Li2SrCaBi2 in P-3m1, No. 164, constrained to the Li2SrCaSb2 lattice by GW (G0W0@PBEsol) -> calculated band gap 1.01 eV
MgCd2ZnTe4 in Amm2, No. 38 by r2SCAN+D4 -> calculated band gap 1.49 eV
Pb3SnO6 in R-3, at 6 GPa by PBEsol0 -> calculated band gap 2.79 eV
AlNbO4 in I-4m2, No. 119, I-4m2 symmetry prior to optimization by SCAN+rVV10 -> calculated band gap 2.09 eV
CaZn4Se4Te in Imm2, No. 44 by AM05 -> calculated band gap 1.06 eV
Hf2PdNi3Al2 in P-4m2, No. 115 by r2SCAN-L -> calculated band gap 0.00 eV
CdAlSbTe in R3m, No. 160 by HSE06 -> calculated band gap 1.67 eV
AgAuZnSiSe4 in I-4, No. 82 by HSE06 -> calculated band gap 1.00 eV
MgCdPb2P4 in I-4 by HSE06 -> calculated band gap 0.62 eV
Ba2LaNbO6 in C2/m, +1% uniaxial strain along [100] by LC-ωPBE -> calculated band gap 10.09 eV
ScHfAg4 in P4/mmm, No. 123 by r²SCAN -> calculated band gap 0.00 eV
Y2O2S in C2/c, No. 15 by vdW-DF2 -> calculated band gap 3.19 eV [expt.: Y2O2S (P-3m1): band gap 4.6 eV]